First-principles data

Sn$_{2}$TiMnGd (I$\bar{4}$m2); DFT-PBEsol (remark: not the ground state; doubtful); density of states within about 0.2 eV of the Fermi energy 0.658 states/eV per atom; degree of spin polarisation around E$_{F}$ -12.98 %; largest atomic spin magnetic moment 6.912 μB
CoNi3 (P-6m2), +1.5% biaxial strain in the (0001) plane, other dimensions held; DFT (r2SCAN); average nearest-neighbor distance 2.474 Å; d$_{min}$(Ni–first shell) 2.468 Å; maximum distance from Ni to its first-shell neighbors 2.497 Å
BiAg$_{2}$SrBaSb (Imm2); optPBE-vdW (remark: doubtful: it includes the strain energy of another functional's geometry); E$_{f}$ -0.73 eV per atom
Ba2Nb5O9 (P4/mmm); r2SCAN+D3(BJ)+SOC; average volume per atom 13.2 Å³/atom [expt.: volume 13.29 Å³/atom (diffraction)]
B$_{5}$AlN$_{4}$P$_{2}$ (R3), (0001)-plane biaxial strain: -1%; hybrid DFT (HSE06); lattice parameter along the a axis 4.884 Å; unit cell dimension c 15.19 Å; volumetric mass density 3.159 g/cc; average nearest-neighbor distance 1.607 Å; d$_{min}$(B–first shell) 1.461 Å; maximum distance from B to its first-shell neighbors 1.702 Å
RhAsS (Pmn2$_{1}$); sX-LDA; calculated smallest direct gap 1.632 eV
TiCuS$_{3}$ (P2$_{1}$/m); hybrid DFT (HSE06); density of states within about 0.2 eV of the Fermi energy 0.208 states/eV per atom
Al$_{5}$Co$_{4}$Mn (P4/mmm), +0.75% uniaxial strain parallel to [100]; PET-OMat-S (machine-learned potential); E$_{strain}$ 0.364 meV atom⁻¹; uniaxial stress σ (positive in tension) 1.266 GPa
CuCoRhW (F$\bar{4}$3m); MACE-MPA-0 (machine-learned potential) (remark: doubtful: the cell is unstable against strain in DFT); elastic stiffness c11 210.8 GPa; elastic stiffness c12 264.2 GPa; elastic stiffness c44 131.9 GPa
VNb$_{2}$TaO$_{10}$ (Cm); DFT (r2SCAN); reciprocal of the direction-averaged inverse hole effective mass 2.486 m₀
Al$_{5}$In$_{2}$As$_{4}$Sb$_{3}$ (R3m), in the unit cell of Ga$_{2}$Al$_{5}$As$_{4}$Sb$_{3}$; BLYP+D3 (remark: doubtful: the gap is so narrow that the bands may be crossed or inverted); calculated smallest direct gap 0.026 eV
TlAg$_{7}$ (Fm$\bar{3}$m); SCAN+rVV10; average volume per atom 17.6 Å³/atom
ZrAg$_{3}$NaSe$_{2}$S$_{2}$ (Cmm2); DFT-PBEsol; 50th-percentile optical transition energy 4.613 eV
Hg$_{2}$Pb$_{3}$Se$_{2}$Te$_{3}$ (R3m); DFT (r2SCAN) (remark: doubtful: the gap is so narrow that the bands may be crossed or inverted); calculated bandgap energy 0.06 eV
Hf2Zr2Se7Te (Cm), +1% uniaxial strain along [001]; rVV10; density of states within about 0.4 eV of the Fermi energy 0.184 states/eV per atom; E$_{strain}$ 0.753 meV atom⁻¹; uniaxial stress σ (positive in tension) 0.920 GPa
SnHfS$_{2}$Se$_{2}$ (P$\bar{3}$m1); HSE06+D3; calculated bandgap energy 1.48 eV